- CuV2O6 (#2): r2SCAN+U ρ_calc 3.93 g/cm3, energy relative to the most stable decomposition products -6 meV/atom
- CoMn2Ti2S8 (#12): r2SCAN formation enthalpy -1.08 eV/atom
- Sc3Ag4Al4 (110) surface (#71): LDA surface energy per unit area 1.50 J/m2
- Ta3Os2 (001) surface (#35): r2SCAN surface energy per unit area 3.07 J/m2
- Pd3Te (#82): r2SCAN net magnetic moment μ 0.00 μB per atom
- Zr2PtAl3 (#166): r2SCAN max. atomic moment 0.33 μ_B, volume magnetization μ_0M 0.00 T, Fermi-level spin polarization magnitude 0.00 %, energy by which FM order is favored over the best competing order -10 meV per magnetic atom
- GeI4 (#14): r2SCAN+rVV10 ρ_calc 4.55 g/cm3, energy relative to the most stable decomposition products -53 meV/atom, cohesive energy E_c 2.27 eV/atom [expt.: GeI4 (Pa-3): cohesive energy = 1.92 eV per atom (heats of formation); GeI4 (cubic, Pa-3): density = 4.322 g/cm³ (299 K, specific gravity 26/26 °C)]
- CeRuSn (#12): r2SCAN+rVV10 rigidity modulus 45 GPa, elastic modulus (E) 117 GPa
- half-Heusler LiMgP (F-43m): r2SCAN+rVV10 net magnetic moment μ 0.00 μB per atom
- W2Ni21B6 (#225): r2SCAN rigidity modulus 105 GPa, elastic modulus (E) 278 GPa
- FePd3 (#139): r2SCAN ρ_calc 10.81 g/cm3, energy relative to the most stable decomposition products 6 meV/atom, cohesive energy E_c 4.39 eV/atom, D(E_F) 0.46 per eV per atom
- B19 WIr: r2SCAN mean linear thermal expansion coefficient at 300 K within the full quasi-harmonic approximation (r2SCAN) 6.0 10⁻⁶/K, percentage of the positive CTE contribution offset by negative-Grüneisen modes at 300 K (r2SCAN) 0.00 %
- PbTb2Te4 (P2/m), (001) surface: r2SCAN+rVV10 surface energy per unit area 0.30 J/m2
- Pb4Zr3TiO12 (#107): r2SCAN formation enthalpy -2.65 eV/atom
- Mn3Fe13 (011) surface (#38): r2SCAN surface energy per unit area 2.26 J/m2
- Cs2Sn2O3 (Pnma): r2SCAN net magnetic moment μ 0.00 μB per atom
- Hf3Co8Ga (01-12) surface (#160): r2SCAN (remark: on the HfGa side of (01−12), O next to Hf, H to Co and Hf) DFT-r2SCAN reaction barrier for H2O dissociation from the adsorbed molecular precursor 0.25 eV, r2SCAN saddle-point energy for H2O dissociation -0.884 eV, r2SCAN energy of H2O fragments coadsorbed on neighboring sites -2.85 eV
- BaPd2Ga3 (#191): r2SCAN rigidity modulus 31 GPa, elastic modulus (E) 83 GPa
- LiGe2N3 (Cmc21): r2SCAN+rVV10 ρ_calc 4.90 g/cm3, energy relative to the most stable decomposition products -123 meV/atom, cohesive energy E_c 4.53 eV/atom
- BaCu2GeS4 (#152): r2SCAN clamped-ion permittivity ε_∞ computed with the r2SCAN functional 7.04
- MgAl2SiN4 (010) surface (#31): the study of a molecule's splitting in DFT (r2SCAN, on a path from the gas that only a learned potential relaxed) (remark: on (010)) E_a(H2(g) dissociative adsorption, r2SCAN) 0 eV
- Heusler Ni2NbSn: LDA calculated E_gap 0.00 eV [expt.: band gap = 0 eV (a metal, no gap)]
- AuPO4 (#15): r2SCAN bulk elastic modulus 33 GPa
- Ba24CrTe15O72 (P3m1): r2SCAN formation enthalpy -2.20 eV/atom
- RbAg15Ga16Se24S8 (#1): HSE06 calculated band-gap energy (incl. SOC) 1.59 eV, ρ_calc 5.24 g/cm3, energy relative to the most stable decomposition products 23 meV/atom
- Ti8CN2 (#12): r2SCAN energy relative to the most stable decomposition products 40 meV/atom, cohesive energy E_c 5.94 eV/atom, D(E_F) 0.39 per eV per atom
- Sr2AgGe2 (C2/m), (20-1) surface: RPBE RPBE ΔE_ads(*N) 0.12 eV
- ScIn(AsO4)2 (C2/m): HSE06 calculated direct band gap 4.69 eV, calculated band-gap energy (incl. SOC) 4.65 eV, ρ_calc 4.62 g/cm3, energy relative to the most stable decomposition products 10 meV/atom
- Bi5TiNbWO15 (C2), (100) surface: r2SCAN surface energy per unit area 0.89 J/m2
- α-MnO2: r2SCAN+U+rVV10 bulk elastic modulus 142 GPa [expt.: MnO2 (phase not stated): bulk modulus = 340 GPa (polycrystal, adiabatic, Birch-Murnaghan fit, initial density 4.31 g/cm3, shock-wave Hugoniot)]
- Ag4In3Sb(SeO4)8 (#12): r2SCANh formation enthalpy -0.84 eV/atom
- Mo3P (#12): r2SCAN ρ_calc 9.06 g/cm3, cohesive energy E_c 5.29 eV/atom, D(E_F) 0.656 per eV per atom [expt.: Mo3P (tetragonal, I-42m): density = 9.14 g/cm³]